DFT results

| crystal | symmetry | system | theory | remark | result | expt. |
|---|---|---|---|---|---|---|
| Li2 O3 Si1 | Cmc2_1 | - | DD-r2SCANH | - | excess of the least direct gap over the band gap by DD-r2SCANH 0.35 eV | - |
| K1 Sb1 Zn1 | P-6m2 | - | r2SCAN+rVV10 | - | volume 31 Å³/atom | K1 Sb1 Zn1 (P63/mmc): volume 31.24 Å³/atom (diffraction) |
| Al1 La2 O6 Sc1 | R-3 | - | DFT (r2SCAN) | - | electronic permittivity 4.57; lowest optical vibration at Γ 34 cm⁻¹; highest vibration at Γ, with the longitudinal shift 731 cm⁻¹ | - |
| SrLa2S2F4 | I4/mmm | - | DFT (r2SCAN) | - | magnetic moment 0.0 μB/atom | - |
| Ca1 Ge3 Th1 | Pmma | - | DFT (r2SCAN) | - | density 6.67 g/cm³; energy above competing phases 86 meV/atom; cohesive energy 4.55 eV/atom; states at Fermi level 0.30 per eV per atom | - |
| ReRh2Ir | P63/mmc | - | DFT (r2SCAN) | - | density 17.27 g/cm³; energy above competing phases 77 meV/atom; cohesive energy 6.49 eV/atom; states at Fermi level 1.05 per eV per atom | - |
| Ge3 In2 O18 Te3 | P321 | - | DFT (r2SCAN) | - | lowest optical vibration at Γ 104 cm⁻¹; highest vibration at Γ, without the longitudinal shift 751 cm⁻¹ | - |
| Cs1 Ni2 Sn6 | P4/mbm | - | DFT-PBE | - | magnetic moment 0.0 μB/atom | - |
| BAs grown in a hydrogen ambient (10^−3 bar, 900 °C, anion share 0.5) with Be at a doping level of 10^18.8 cm⁻³ and given a post-growth anneal at 575 °C | - | - | HSE06 (33% exact exchange in cubic BN) defect energies in mass action | - | log10 of the holes per cm³ 18.80; supersaturation -0.106 eV | - |
| Ir1 Pt2 Sr6 | P-62m | - | DFT (r2SCAN) | - | volume 30 Å³/atom | - |
| Al3 Li2 O8 Ta1 | R-3m | - | DFT (r2SCAN) | - | shear modulus 94 GPa; Young's modulus 234 GPa | - |
| NV (charge state −1) in zinc-blende SiC with isotope fractions of 1.1% C-13 and 3.7% Si-29 | - | - | r2SCAN broken-symmetry total energies | - | zero-spin state above the triplet 0.20 eV | - |
| Ca1 F6 Pb2 | P-3 | - | r2SCAN+rVV10 | - | density 7.13 g/cm³; energy above competing phases 41 meV/atom; cohesive energy 4.64 eV/atom | - |
| La1 N2 Th1 | R-3m | (10-14) slab | DFT (r2SCAN) | - | surface energy 1.0 J/m2 | - |
| 1-micrometre layer of In2AsP containing 2 × 10¹⁵ dopant atoms per cubic centimetre | - | - | band-to-band tunnelling in the simulated diode, from HSE06-matched PBE bands | - | log10 of the tunnelling current at breakdown -0.636 A/cm² | - |
| Al1 Pt2 | Fm-3m | - | r2SCAN+rVV10 | - | volume 16 Å³/atom | - |
| Ir1 La1 Zn1 | Pnma | - | DFT (r2SCAN) | - | formation energy -0.7 eV/atom | - |
| NbN on nitride planes Al·Al·Al·Ga·Ga·Ga·Al·Al·Ga·Ga·Ga on GaN at +0% strain, In in channel plane 5 | - | - | DFT-PBEsol | planes in order from the GaN | sheet density 10.2 10¹²/cm²; mean barrier height 1.11 eV; least buckling of a nitride plane 0.57 Å; depth of the electron gas 9.83 Å; subband splitting 0.883 eV | - |
| Si3 U1 | Pm-3m | (111) slab | DFT (r2SCAN) | - | surface energy 1.5 J/m2 | - |
| B1 Cl1 O3 Si1 | Cc | - | DD-RSH-CAM | - | theoretical band gap by DD-RSH-CAM 10.53 eV | - |
| Cl6 Li2 Ti1 | P-31m | (2-1-12) slab | r2SCAN+rVV10 | - | surface energy 0.2 J/m2 | - |
| Th3Pt4Cu4 | Immm | (011) surface | DFT (r2SCAN) | - | adsorption energy of whole CH4 in r2SCAN -0.22 eV | - |
| Cd1 Cs2 O4 Si1 | I-4 | - | DFT (r2SCAN) | - | formation energy -2.2 eV/atom | - |
| BaCaH4 | Pmc21 | - | rev-vdW-DF2 | - | density 3.41 g/cm³; energy above competing phases 36 meV/atom | - |